Calculated properties

Within r2SCAN, a substitutional Si impurity at the P site (Si_P) (site 5 of 5) in trigonal ordered InP0.625As0.375 (space group P3m1) (1 in 15) is found to have a unit-cell parameter a of 4.221 angstrom, a length of lattice vector c of 27.81 angstrom, a mean dopant-site bond length (CN = 4) of 2.563 angstrom and a volume change per atom of 0.307 %.

When Mg0.25Zn0.75O (alloy, wurtzite, P63mc) is measured, the band gap is 3.8 eV (film, 300 K, optical absorption). orthorhombic ordered Mg0.25Zn0.75O (space group Pmc21) was studied in LDA, where its calculated largest spacing between adjacent energy levels near the Fermi level equals 1.173 eV and its calculated HOMO-LUMO energy gap ΔEHL equals 1.173 eV.

rhombohedral Y3N2 (space group R-3m) was studied in GAM (remark: doubtful: it includes the strain energy of another functional's geometry), where its ΔEf equals -0.82 eV per atom.

Within PBEsol, a substitutional Sb impurity at the Nb site (Sb_Nb) in tetragonal NbIr (space group P4/mmm) (1 in 16) is found to have a substitution energy E_sub of 0.93 eV.

Within HSE06, a substitutional Si impurity at the As site (Si_As) (site 1 of 5) in rhombohedral In2Al5P2As5 (space group R3m) (1 in 20) is found to have a substitution energy E_sub of 2.56 eV.

Within r2SCAN, a substitutional Pb impurity at the In site (Pb_In) (site 2 of 2) in orthorhombic ordered In0.75Ga0.25As (space group Pmm2) (1 in 12) is found to have a substitution energy E_sub of 1.37 eV.

Within PET-OMAD-S (machine-learned potential), Mg3ZnCd2S3Se3 (space group Cm) is found to have a GH of 16.69 GPa, a VRH-averaged elastic modulus E of 45.43 GPa, a maximum zone-centre vibrational frequency of the computational cell of 340.1 cm^-1, an alloy formation enthalpy from the Cm parent compounds MgZnSSe and MgCdSSe of -2.016 meV per atom, a Hill-averaged Poisson ratio of 0.361 and a longitudinal sound velocity vl (polycrystalline) of 4.401 km s⁻¹.

Within HSE06, Ta substituting for Mo in Ti2WMoC3 (space group P1) (1 in 4) is found to have a substitution energy E_sub of -0.80 eV.